SrIn8 [I4/mmm, tetragonal] by r2SCAN, for the best-conducting or the mean polarisation => energy ħω_pl of the lowest plasma resonance (highest-conductivity or mean polarisation) 11.02 eV
Li2ScCuSb2 [P3m1, trigonal] by r2SCAN => net spin moment 0.0 μB/atom
α-quartz GeO2 [P3_121, trigonal] by HSE06 => calculated smallest valence-to-conduction band separation at the same k-point 5.53 eV [experimental value: band gap = 6.6 eV (hexagonal, quartz type)]
infinite-layer SrFeO2 by r2SCAN => energy separation between the highest and second-highest valence bands at the VBM k-point 0.89 eV
KSrP [Pnma, orthorhombic] by perturbation theory for the dielectric response (r2SCAN) => high-frequency relative permittivity used in polaron modelling 5.34
SrCuSn2Ge [I4mm, tetragonal] by PBEsol => logarithmic average phonon frequency ω_log 9.9 meV, λ × mean-squared phonon energy 54 meV²
Th3CdC [Pm-3m] by r2SCAN => solar absorptivity of a planar surface 39 %, localized surface plasmon resonance quality factor −ε_1/ε_2 at 450 nm 0.65, reflectance R at λ = 450 nm 61 %, absolute reflectance anisotropy between polarizations at 450 nm 0 points
Nb3ReRu2 [P-3m1] by isotropic Eliashberg theory in PBEsol => T_c (isotropic Migdal–Eliashberg) 24.0 K
rutile-type MnF2 by Boltzmann equation in r2SCAN+U (remark: without scattering by spins) => κ_l,avg at room temperature from r²SCAN+U 7.27 W/m·K, lattice thermal conductivity along the least conductive direction at room temperature (BTE, r2SCAN+U) 6.32 W/m·K [experimental value: thermal conductivity = 7.7 W/(m K) (single crystal, along a, 300 K)]
CoGaCrS4 [P3m1, trigonal] by r2SCAN+rVV10 => cell volume per atom 19 Å3/atom
RbLiNiF6 [F-43m, cubic] by r2SCAN+U => cell volume per atom 14 Å3/atom
Pb3Br4Cl10 [C2/m, monoclinic] by HSE06 => calculated smallest valence-to-conduction band separation at the same k-point 2.89 eV
D022 VNi3 by phonons alone in PBEsol, at 300 K => electron mean free path at room temperature 9.2 nm
SrTh2N2F4 [I4/mmm, tetragonal], temperature: 300 by PBEsol => lattice thermal conductivity along the most conductive direction at room temperature from the Boltzmann transport equation with PBEsol 7.94 W/m·K, phonon thermal conductivity κ_ph in the direction where it is lowest, from the Boltzmann equation with the PBEsol functional at room temperature 2.41 W/m·K, ratio of κ_ph in the most conductive direction to that in the least conductive (300 K, Boltzmann equation, PBEsol) 3.30, orientation-averaged κ_ph at room temperature with all elements monoisotopic, from PBEsol Boltzmann transport 6.10 W/m·K, phonon ⟨Γ/ω⟩ at room temperature (PBEsol, BTE) 3.1 %, κ_C/(κ_P + κ_C) at room temperature (PBEsol phonon BTE) 6 %
Na3PbSb3Te7 [R3, rhombohedral] by r2SCAN+rVV10 => electron effective mass 0.24 m_e
CaLa2Si2Te2 [R-3m, rhombohedral] by r2SCAN => net spin moment 0.0 μB/atom
CaPdHg2In2 [Pmma, orthorhombic] by PBEsol, at 300 K with vibrations => V(300 K) from PBEsol including phonons 22.81 Å3/atom
1T-CoTe2 by anisotropic Eliashberg theory in r2SCAN => superconducting transition temperature from anisotropic Eliashberg theory with the r2SCAN functional 0.9 K
CoAsS [Pca2_1, orthorhombic] by HSE06 => calculated smallest valence-to-conduction band separation at the same k-point 2.12 eV
SnF2 [Ama2, orthorhombic] by a learned potential, on a structure that the potential relaxed and DFT didn't => MLIP-relaxed volume (no DFT relaxation) 17.27 Å3/atom, MLIP formation energy (MLIP-relaxed structure, no DFT relaxation) -2.259 eV/atom, energy relative to competing phases from a machine-learning potential, on a geometry optimized with the potential but not with DFT 108 meV per atom [experimental value: SnF2 (C2/c): formation enthalpy = -648.5 kJ/mol (298.15 K); SnF2 (P212121): volume = 18.11 Å³/atom (diffraction)]
TlSbSe2 [R3m] by r2SCAN => density 6.89 g/cm^3, ΔE vs. competing phases 15 meV per atom, cohesive energy (E_coh) 2.80 eV/atom
BN [F-43m, cubic], (110)-oriented surface by r2SCAN => surface formation energy 3.0 J/m^2
CsBiS2 [R-3m, rhombohedral] by r2SCAN+rVV10 => pressure coefficient of the mean refractive index 9.63 10⁻³ per GPa, largest stress-optical coefficient 51.81 per TPa, largest longitudinal-mode acousto-optic figure of merit 28.25 10⁻¹⁵ s³/kg, max. Brillouin FOM (n⁷p²/ρv) 800 10⁻⁹ m² s/kg
K2NbO3(OH) [Cc, monoclinic] by r2SCAN => cell volume per atom 13 Å3/atom